DFT results

Compound	Space group	Case	experiment	Theory	Remark	Result
tetragonal MnNiAl2 (110) surface	P4/mmm, no. 123	slab thickness = 7.9 Å	-	PBE	-	surface energy 1.75 J/m²
FeB-type TiSi	Pnma	(001) surface, 7.4 Å film	-	rev-vdW-DF2	-	WF 4.30 eV
tetragonal TlGaTe2	I4/mcm, no. 140	-	-	MS2	-	formation enthalpy -0.34 eV atom⁻¹
orthorhombic In5NP3As (010) surface	Imm2, no. 44	slab thickness = 8.2 Å	-	r²SCAN	-	ionization potential 5.10 eV
In3Al2GaP3As3	Cm	-	-	PET-OMAD-S (machine-learned potential)	-	G_VRH 30.56 GPa; VRH Young's modulus 79.29 GPa; maximum phonon frequency at Γ (simulation cell) 368.9 cm-1; mixing enthalpy with respect to R3m InAlPAs and R3m InGaPAs 1.000 meV/atom
tetragonal MoFeGa (100) surface	I4mm, no. 107	slab thickness = 4.3 Å	-	revPBE	doubtful	WF 3.63 eV
HfZrNbN3	I4mm	neutral Nb vacancy, 30-atom cell	-	r²SCAN	-	average outward movement of the atoms coordinating the defect site 0.057 Å; greatest distance moved by any host atom 0.110 Å
cubic YTh3 (111) surface	Pm-3m, no. 221	slab thickness = 5.7 Å	-	PBEsol	doubtful	density of states within about 0.2 eV of the Fermi energy 1.480 states/eV per atom
Nb2CrB2	P4/mbm	neutral Nb vacancy, 30-atom cell	-	PBE	-	density of states within about 0.4 eV of the Fermi energy 0.481 states/eV per atom
hexagonal InGaSe2	P63mc, no. 186	2D slab, 3-layer-thick film	-	optB88-vdW	doubtful	electron affinity (EA) 4.63 eV
tetragonal Co3NiSi8	I4/mmm, no. 139	Si_Co⁰ defect (site 2 of 2), 24-atom host supercell, chemical potentials taken from the elemental phases	-	LDA	doubtful: it includes the strain energy of another functional's geometry	ΔEf 2.74 eV
Cd7HgSe6Te2	Amm2	-	-	PBEsol	-	unit-cell parameter a 4.384 Å; b 17.52 Å; unit cell dimension c 12.34 Å
hexagonal WMoSe4	P-6m2, no. 187	W_i⁰ defect, 24-atom host supercell, chemical potentials taken from the elemental phases	-	LDA	doubtful: it includes the strain energy of another functional's geometry	ΔEf 3.90 eV
tetragonal SrAg2Si2 (100) surface	I4/mmm, no. 139	slab thickness = 6.6 Å	-	vdW-DF-C09	-	computed energy gap 0.00 eV
monoclinic Ba2MnO3	C2/c, no. 15	-	-	r2SCAN+rVV10	not the ground state; doubtful: it includes the strain energy of another functional's geometry	formation enthalpy -2.59 eV atom⁻¹
zincblende GaP (110) surface	F-43m, no. 216	slab thickness = 13.5 Å	electron affinity 3.74 eV ((110) face, photoemission ionisation energy less the band gap)	PBEsol	-	electron affinity (EA) 4.46 eV
hexagonal ThPt3	P63/mmc, no. 194	-	-	PBEsol	-	formation enthalpy -1.06 eV atom⁻¹
trigonal SnGeSb2	P-3m1, no. 164	-	-	PBE	-	density of states within about 0.4 eV of the Fermi energy 0.488 states/eV per atom
BeCd4Se2Te3	Cm	(010) surface, 6.5 Å film	-	PBEsol	-	electron affinity (EA) 3.82 eV
Cd5S4Te	R3m	(11-20) surface, 8.4 Å film	-	LDA	-	ionization potential 5.79 eV
ZrWC2	-	film, in (11-20) orientation,, approximately 9 Å thick, indexed in the unit cell of the ordered structure	-	PBEsol	-	density of states within about 0.2 eV of the Fermi energy 0.538 states/eV per atom
monoclinic In4AlGaAs2Sb4	Cm, no. 8	-	-	PBEsol	-	cell volume per atom 30.4 Å3/atom
rhombohedral Sc3AlN4 (11-20) surface	R-3m, no. 166	slab thickness = 7.7 Å	-	MACE-MPA-0 (machine-learned potential)	-	surface energy 2.49 J/m²
beta-Si3N4	P63/m, no. 176	B_Si defect, 1-in-12 replacement	-	PBE	doubtful	M_tot per cell 0.376 μ_B; highest spin moment of any atom 0.150 μ_B